Calculations on Ga2InAl2N5 (No. 160) with B3LYP yield a calculated lowest direct bandgap of 3.538 eV.

Calculations on cubic CeO2 (-1% biaxial strain in the (111) plane) with PBEsol yield a volume per atom of 13 Å³/atom. Experimentally, unstrained CeO2 (Fm-3m) has a volume of 13.18 Å³/atom (298 K, diffraction).

Calculations on AuAgSc2 (No. 225) with PBE yield a DOS near E_F (about ±0.2 eV) of 0.787 states/eV per atom and an avg. Fermi velocity v_F of 4.114 10⁵ m/s.

Calculations on Ti2Ag (I4/mmm) (at 3 GPa) with PBEsol yield a calculated E_gap of 0.0 eV.

With PBE, we obtain for Mg2Ti3NiC (Fd-3m) a magnetic moment of 0.0 μB/atom.

Calculations on CoAgCu6 (No. 123) (-2% biaxial strain in the (001) plane) with EAM (force field) yield an energy relative to the unstrained structure of 3.239 meV/atom and a mean in-plane normal stress in the tension-positive convention of -2.260 GPa.

Calculations on LiNbO2 (P63/mmc) (+3% biaxial strain in the (0001) plane, other dimensions held) with PBEsol (remark: without LO-TO splitting) yield an ω_max(Γ) of 661 cm⁻¹.

With PBEsol, we obtain for ordered Hf0.25Ti0.75N (No. 65) (+1% biaxial strain in the (001) plane) a longest Hf bond length in the first coordination shell of 2.198 angstrom and an out-of-plane strain ε_⊥ for the (001) orientation of -0.644 %.